{"compound": "Cu₂CdSiSeS₃", "space_group": "Cm", "method": "DFT (r2SCAN)", "powder d_eff [pm/V]": 10.7, "largest second-harmonic generation d coefficient for all-parallel polarisations [pm/V]": 23.2, "Miller coefficient [pm/V]": 0.046}
{"compound": "CrGeWO6", "space_group": "P42nm", "method": "r2SCAN+U", "square root of the c-axis mean-square displacement (MSD) of O at 298 K [Å]": 0.059, "O RMS displacement ⊥ c at 298 K [Å]": 0.067}
{"compound": "RbDy2CuSe4", "space_group": "Cmcm", "method": "r2SCAN+rVV10", "Cu–Se nearest-neighbor distance [Å]": 2.43, "Dy–Se nearest-neighbor distance [Å]": 2.81, "Rb–Se nearest-neighbor distance [Å]": 3.26}
{"compound": "Cu₂ZnSiSe₃S", "space_group": "Cm", "system": "temp. 300 K", "method": "DFT (r2SCAN)", "Λ_median of heat-carrying phonons [nm]": 160, "κ-weighted median phonon speed [km/s]": 2.5, "median lifetime of heat-carrying phonons [ps]": 56}
{"compound": "CaAl₂Si₂O₈ (CAS2)", "space_group": "P3̄c1", "system": "temp. 600 K", "method": "DFT (r2SCAN)", "phonon frequency below which 50% of the heat is carried [cm⁻¹]": 103, "phonon frequency below which 90% of the heat is carried [cm⁻¹]": 349}
{"compound": "SmPS", "space_group": "Pnma", "method": "DFT (r2SCAN)", "√⟨u²⟩ per Cartesian component for Sm at 0 K [Å]": 0.033, "√⟨u²⟩ per Cartesian component for P at 0 K [Å]": 0.050, "√⟨u²⟩ per Cartesian component for S at 0 K [Å]": 0.048}
{"compound": "Mn2FeGaO6", "space_group": "P1", "system": "at 300 K", "method": "r2SCAN+U", "Λ_median of heat-carrying phonons [nm]": 34, "κ-weighted median phonon speed [km/s]": 3.8, "median lifetime of heat-carrying phonons [ps]": 7.2}
{"compound": "CsBe₂(BO₃)F₂ (CBBF)", "space_group": "R32", "method": "DFT (r2SCAN)", "volume [Å3/atom]": 13.6, "experiment": "volume 13.58 Å³/atom (293 K, diffraction)"}
{"compound": "LiNbO3-type FeScO₃", "space_group": "R3c", "method": "r2SCAN+U and HSE06", "second-order elastic constant C11 [GPa]": 338, "second-order elastic constant C12 [GPa]": 169, "second-order elastic constant C13 [GPa]": 126, "second-order elastic constant C33 [GPa]": 268, "second-order elastic constant C44 [GPa]": 86.5, "second-order elastic constant C14 [GPa]": 11.1}
{"compound": "KTaB₂O₆", "space_group": "Pmn2₁", "method": "DFT (r2SCAN)", "remark": "has imaginary modes; without LO-TO splitting", "top zone-centre optical mode [cm⁻¹]": 1519}
{"compound": "Mg₂PSe", "space_group": "R3m", "system": "temp. 300 K", "method": "DFT (r2SCAN)", "50% thermal conductivity accumulation frequency at 100 nm grain size [cm⁻¹]": 95, "90% thermal conductivity accumulation frequency at 100 nm grain size [cm⁻¹]": 195}
{"compound": "NaB3H8", "space_group": "Pmn21", "system": "electrons", "method": "r2SCAN + spin-orbit coupling", "S at carrier concentration 1e+18 cm⁻³ and T = 900 K [μV/K]": -742, "S at carrier concentration 1e+19 cm⁻³ and T = 900 K [μV/K]": -543, "S at carrier concentration 1e+20 cm⁻³ and T = 900 K [μV/K]": -346, "S at carrier concentration 1e+21 cm⁻³ and T = 900 K [μV/K]": -155}
{"compound": "BaY2O4", "space_group": "Fd-3m", "system": "at 600 K", "method": "DFT (r2SCAN)", "Λ_median of heat-carrying phonons [nm]": 28, "κ-weighted median phonon speed [km/s]": 2.6, "median lifetime of heat-carrying phonons [ps]": 8.9}
{"compound": "Fe3O2(PO4)2", "space_group": "P21/c", "method": "r2SCAN+U", "remark": "without LO-TO splitting", "top zone-centre optical mode [cm⁻¹]": 1142}
{"compound": "Sm₃RuO₇", "space_group": "Amm2", "method": "DFT (r2SCAN)", "maximum phonon wavenumber [cm⁻¹]": 763, "mean phonon frequency [cm⁻¹]": 322, "Debye temperature from the mean lattice vibrational frequency [K]": 617, "maximum phonon gap width Δω_max [cm⁻¹]": 0, "ZPE [meV per atom]": 59.8, "specific heat capacity at constant volume c_V (T = 298 K) [J/(g K)]": 0.329}
{"compound": "Ti5Al2C3", "space_group": "R-3m", "system": "at 600 K", "method": "DFT (r2SCAN)", "phonon frequency below which 50% of the heat is carried [cm⁻¹]": 175, "phonon frequency below which 90% of the heat is carried [cm⁻¹]": 269}
{"compound": "Mg₃Nb₂O₈", "space_group": "C2/m", "system": "temp. 600 K", "method": "DFT (r2SCAN)", "cubic anharmonic force as a percentage of the harmonic force at classical thermal displacements": 21, "percentage contribution of four-phonon processes to the scattering of heat-carrying phonons": 6, "Wigner coherence term as a percentage of total κ_L": 13}
{"compound": "VFeRuAl", "space_group": "F-43m", "method": "DFT (r2SCAN)", "remark": "without LO-TO splitting", "top zone-centre optical mode [cm⁻¹]": 367}
{"compound": "SrZnTeO₅", "space_group": "C2/c", "system": "hole carriers", "method": "HSE06 + spin-orbit coupling", "S at carrier concentration 1e+18 cm⁻³ and T = 300 K [μV/K]": 732, "S at carrier concentration 1e+19 cm⁻³ and T = 300 K [μV/K]": 534, "S at carrier concentration 1e+20 cm⁻³ and T = 300 K [μV/K]": 338, "S at carrier concentration 1e+21 cm⁻³ and T = 300 K [μV/K]": 157}
{"compound": "orthorhombic Gd₂TiO₅", "method": "DFT (r2SCAN)", "maximum phonon wavenumber [cm⁻¹]": 797, "mean phonon frequency [cm⁻¹]": 326, "Debye temperature from the mean lattice vibrational frequency [K]": 625, "maximum phonon gap width Δω_max [cm⁻¹]": 39, "ZPE [meV per atom]": 60.6, "specific heat capacity at constant volume c_V (T = 298 K) [J/(g K)]": 0.358}
{"compound": "NASICON-type lithium titanium phosphate", "system": "conduction electrons", "method": "r2SCAN + spin-orbit coupling", "remark": "The electrons are so heavy that they may hop rather than move in bands, which the calculation assumes", "S at carrier concentration 1e+18 cm⁻³ and T = 300 K [μV/K]": -761, "S at carrier concentration 1e+19 cm⁻³ and T = 300 K [μV/K]": -562, "S at carrier concentration 1e+20 cm⁻³ and T = 300 K [μV/K]": -363, "S at carrier concentration 1e+21 cm⁻³ and T = 300 K [μV/K]": -160}
{"compound": "Ca₂AlCrO₅", "space_group": "Ima2", "system": "temp. 300 K", "method": "r2SCAN+U", "a-axis κ_ph within one 100 nm crystallite [W/(m·K)]": 3.5, "lattice thermal conductivity κ_L of an individual 100 nm crystallite along the b axis [W/(m·K)]": 4.0, "intragrain lattice thermal conductivity along c for a grain size of 100 nm [W/(m·K)]": 4.3}
{"compound": "InGa₃O₆", "space_group": "Cm", "system": "conduction electrons", "method": "HSE06 + spin-orbit coupling", "maximum PF/τ at 300 K [×10¹⁰ W/(m K² s)]": 2.1, "maximum PF/τ at 600 K [×10¹⁰ W/(m K² s)]": 5.9, "maximum PF/τ at 900 K [×10¹⁰ W/(m K² s)]": 11}
{"compound": "C12H2AgCl2N4", "space_group": "P2/c", "method": "r2SCAN+rVV10", "vibrational Helmholtz free energy at 50 K [meV per atom]": 141, "vibrational Helmholtz free energy at 100 K [meV per atom]": 139, "vibrational Helmholtz free energy at 200 K [meV per atom]": 130, "vibrational Helmholtz free energy at 298 K [meV per atom]": 116, "vibrational Helmholtz free energy at 600 K [meV per atom]": 46, "vibrational Helmholtz free energy at 1000 K [meV per atom]": -91}
{"compound": "MgCO₃ (magnesium carbonate)", "space_group": "P321", "method": "DFT (r2SCAN)", "n_o": 1.685, "refractive index for light polarized along the c axis": 1.508, "experiment": "MgCO3 (magnesite, R-3c): refractive index 1.717 (single crystal, at 589 nm, in the basal plane), refractive index 1.507 (at 589 nm, along c)"}
{"compound": "CaHfO₃ (calcium hafnate)", "space_group": "R3̄", "system": "hole carriers", "method": "r2SCAN + spin-orbit coupling", "S at carrier concentration 1e+18 cm⁻³ and T = 900 K [μV/K]": 891, "S at carrier concentration 1e+19 cm⁻³ and T = 900 K [μV/K]": 693, "S at carrier concentration 1e+20 cm⁻³ and T = 900 K [μV/K]": 494, "S at carrier concentration 1e+21 cm⁻³ and T = 900 K [μV/K]": 296}
{"compound": "NO₃Br (bromine nitrate)", "space_group": "P2₁2₁2₁", "method": "r2SCAN+rVV10 and r2SCAN", "maximum thickness-shear electromechanical coupling coefficient k² [%]": 1.0, "maximum effective transverse piezoelectric stress constant of a clamped thin film [C/m²]": 0.23, "largest energy harvesting figure of merit e_31,f²/ε [GPa]": 0.18}
{"compound": "SrSi2O5", "space_group": "Cmce", "system": "electrons", "method": "r2SCAN + spin-orbit coupling", "S at carrier concentration 1e+18 cm⁻³ and T = 300 K [μV/K]": -390, "S at carrier concentration 1e+19 cm⁻³ and T = 300 K [μV/K]": -201, "S at carrier concentration 1e+20 cm⁻³ and T = 300 K [μV/K]": -67}
{"compound": "K₂BaMnV₂O₈", "space_group": "P3̄m1", "system": "K 2p, reference: potassium, in space group 229", "method": "DFT (r2SCAN)", "binding energy relative to the valence band maximum [eV]": 292.02, "core-electron binding energy shift (ΔCEBE) [eV]": -2.58, "initial-state CLS [eV]": -3.75, "screening contribution to the core-level shift [eV]": 1.17}
{"compound": "GeSbP", "space_group": "Pm", "system": "temp. 600 K", "method": "r2SCAN+rVV10", "Λ_median of heat-carrying phonons [nm]": 38, "κ-weighted median phonon speed [km/s]": 2.0, "median lifetime of heat-carrying phonons [ps]": 23}
{"compound": "PbBi₆O₄(PO₄)₄", "space_group": "P1̄", "system": "conduction electrons", "method": "r2SCAN + spin-orbit coupling", "S at carrier concentration 1e+18 cm⁻³ and T = 900 K [μV/K]": -717, "S at carrier concentration 1e+19 cm⁻³ and T = 900 K [μV/K]": -519, "S at carrier concentration 1e+20 cm⁻³ and T = 900 K [μV/K]": -321, "S at carrier concentration 1e+21 cm⁻³ and T = 900 K [μV/K]": -125}
{"compound": "CaSc₂Se₄", "space_group": "P2/m", "system": "hole carriers", "method": "r2SCAN + spin-orbit coupling", "remark": "The undoped crystal's own electrons and holes change the coefficient by 10 μV/K or more up to 10¹⁸ per cm³ at 900 K, and the second set's often at heavier doping and lower temperature too. Those values hang on the gap, and on giving electrons and holes the same relaxation time. r2SCAN usually makes a gap too narrow. HSE06 gives these bands a gap of 1.42 eV", "peak τ-scaled power factor σS²/τ at 300 K under the constraint abs(S) ≥ 100 μV K⁻¹ [×10¹⁰ W/(m K² s)]": 3.3}